formula  space group  system  theory  remark  result  measured
BaPd$_2$Sb$_2$  P4/mmm  -1% biaxial strain in the (001) plane  r²SCAN  -  volume 26 Å³/atom  -
AgCuAl$_3$  P3m1  -  EAM (force field)  -  elastic stiffness c11 54.82 GPa; elastic stiffness c12 94.20 GPa; elastic stiffness c13 60.50 GPa; elastic stiffness c33 120.9 GPa; elastic stiffness c44 5.35 GPa  -
ordered W$_{0.5}$Mo$_{0.5}$TaS$_4$  P3m1  -  PBE+D3(BJ)  -  volume 18 Å³/atom  -
Cd$_3$SbAs  Cmme  -  PBEsol  -  ρ 6.465 g/cc; average nearest-neighbour interatomic distance 2.761 Å; lattice parameter a 8.482 Å; lattice parameter b 9.661 Å; unit-cell parameter c 6.695 Å; ⟨d$_{NN}$⟩ (Sb site, 6-fold coordination) 2.938 Å  -
ZrSnS$_4$  -  free-standing 2D crystal, -1% biaxial strain in its plane  LDA  -  E$_{vac}$ − E$_{CBM}$ 6.5 eV  -
orthorhombic nickel germanide  Pnma  -0.8% uniaxial strain along [100]  PBEsol  -  lattice parameter a 5.287 Å; lattice parameter b 3.445 Å; unit-cell parameter c 5.753 Å; ρ 8.325 g/cc; average nearest-neighbour interatomic distance 2.322 Å; minimum distance from Ge to its nearest neighbors 2.322 Å  NiGe (Pnma): a = 5.381, b = 3.428, c = 5.811 Å (on the paper's own axes)
ordered Sn$_{0.5}$Ge$_{0.5}$Si$_2$N$_4$  Pm  -  PBE  -  minimum distance from Sn to its nearest neighbors 1.956 Å; longest Sn–X distance (X = first-shell neighbor) 2.037 Å  -
ordered CuAl$_{0.5}$Ga$_{0.5}$O$_2$  Imm2  +1% biaxial strain in the (001) plane  LDA  -  theoretical lowest direct bandgap 1.297 eV  -
ZnSiN$_2$ (zinc silicon nitride)  R3m  -  PBEsol  -  volume 10 Å³/atom  -
ReMoWO9  P3m1  -  LDA  -  DOS near E$_F$ (about ±0.4 eV) 0.130 states/eV per atom  -
RbCuTe  P4/nmm  -  PBEsol  -  theoretical lowest direct bandgap 0.500 eV  -
Ba2TiSnO6  P4/mmm  +1.5% uniaxial strain along [100]  PBEsol  -  strain energy per atom 2.069 meV/atom; uniaxial tensile stress (negative in compression) 3.422 GPa  -
Mg$_3$Se$_2$S  Cmc2$_1$  +1% biaxial strain in the (010) plane  PBEsol  -  lattice parameter a 12.60 Å; lattice parameter b 7.112 Å; unit-cell parameter c 6.720 Å; ρ 2.901 g/cc; average nearest-neighbour interatomic distance 2.493 Å; minimum distance from S to its nearest neighbors 2.453 Å  -
ordered MoSe$_{0.5}$S$_{1.5}$  -  free-standing 2D crystal, -0.8% biaxial strain in its plane  PBE  -  theoretical lowest direct bandgap 1.690 eV  -
FeNi2TeO6  R3  +1% biaxial strain in the (0001) plane  PBE  not the ground state  average in-plane stress (σ$_{xx}$ + σ$_{yy}$)/2 (tensile > 0) 2.908 GPa  -
ordered Ba$_{0.5}$Ca$_{0.5}$HfO$_3$  P4/mmm  -  SevenNet-l3i5 (machine-learned potential)  without LO-TO splitting  maximum zone-center phonon frequency (no LO-TO splitting) 779 1/cm  -
rock salt germanium telluride  -  -  HSE06  -  theoretical bandgap energy 0.3 eV  GeTe (distorted rock salt, R3m): band gap = 0.6 eV
HfZrTiSiO$_8$  P2  -1% biaxial strain in the (100) plane  LDA  -  effective mass of electrons 0.90 mₑ  -
ScTaO$_4$ (scandium tantalate)  Pnc2  +0.8% uniaxial strain along [001]  PBE  -  strain energy per atom 0.398 meV/atom; uniaxial tensile stress (negative in compression) 1.330 GPa  -
Cu2InAlO4  P-6m2  -1% uniaxial strain along [0001]  PET-OMat-S (machine-learned potential)  -  volume 12 Å³/atom  -
ordered TiS$_{0.5}$Se$_{0.75}$Te$_{0.75}$  P3m1  -  PBE+D3(BJ)  without LO-TO splitting  maximum zone-center phonon frequency (no LO-TO splitting) 363 1/cm  -
Nb$_2$Cr$_2$CN  P4mm  -1.5% uniaxial strain along [100]  PBEsol  -  DOS near E$_F$ (about ±0.2 eV) 0.410 states/eV per atom; strain energy per atom 3.433 meV/atom; uniaxial tensile stress (negative in compression) -6.646 GPa  -
Al$_2$SiO$_5$  Cmcm  -  PBEsol  -  theoretical bandgap energy 5.6 eV  Al2SiO5 (Pnma): band gap = 9.1 eV (single crystal, XPS valence edge plus core-level electron energy loss onset)
GaS (gallium(II) sulfide)  -  free-standing 2D crystal, -1.6% uniaxial strain along a shortest lattice vector  PBEsol  -  E$_{vac}$ − E$_{CBM}$ 3.6 eV  -